Computed values

Within DFT (r2SCAN), Heusler TiCo2Al (+3% uniaxial strain along [001], other dimensions held) is found to have a magnetic moment of 0.25 μB per atom. In the lab, unstrained TiCo2Al (Fm-3m) shows a saturation moment per atom of 0.185 μB.
Within hybrid DFT (HSE06), Mn2C in Pnnm (spins parallel) is found to have a magnetic moment of 1.79 μB per atom.